Calculated properties

WC gives Zr3AuN (Pm-3m) a DOS near EF (about ±0.2 eV) of 0.689 states/eV per atom. EAM (force field) predicts that Zr2PdAu3Al2 (P3m1) has an isotropic shear modulus μ (Hill approximation) of 14.05 GPa, a modulus of elasticity (Hill average) of 40.25 GPa, a C11 of 108.3 GPa, a C12 of 96.85 GPa, a C13 of 77.68 GPa and a C33 of 179.0 GPa. TPSS gives TiIr3O8 (R-3) (remark: doubtful: it includes the strain energy of another functional's geometry) an E_form of -1.22 eV per atom. DFT-PBEsol predicts that ordered Sc0.5Al0.5N (R-3m) (at 5 GPa) has a volume of 9.5 Å³ per atom. DFT-HSE06 predicts that TiPtSi (F-43m) has a computed bandgap energy of 1.70 eV. DFT-r2SCAN gives AgAlS2 (P3m1) (+3% biaxial strain in the (0001) plane) a lowest optical phonon frequency at Γ (imaginary shown as negative) of 33.81 1/cm, an orientationally averaged electronic relative permittivity εr,∞ of 6.697, a zero-frequency electronic refractive index (directional average) of 2.588 and a birefringence (ne − no) of 0.136. As measured, unstrained AgAlS2 (chalcopyrite, I-42d) has a refractive index of 2.3. DFT-PBEsol gives Y3As2Bi (P-3m1) a volume of 25.7 Å³ per atom. r2SCAN+rVV10 predicts that Sr2HgI4 (R-3m) (remark: without LO-TO splitting) has an ω_max(Γ) of 158 1/cm. HISS predicts that WRuAl2 (P4/mmm) has a computed bandgap energy of 0.00 eV. rVV10 predicts that HgI2-type ZnCl2 has a volume of 24.1 Å³ per atom. Experimentally, ZnCl2 (P21/c) has a volume of 25.33 Å³/atom (diffraction). PET-OMat-S (machine-learned potential) gives Mg2Zn5Te7 (R3m) a bulk elastic modulus of 40 GPa. vdW-DF-cx predicts that Pb4SnS4Se (R-3m) (+2% biaxial strain in the (0001) plane) has a volume of 26.4 Å³ per atom.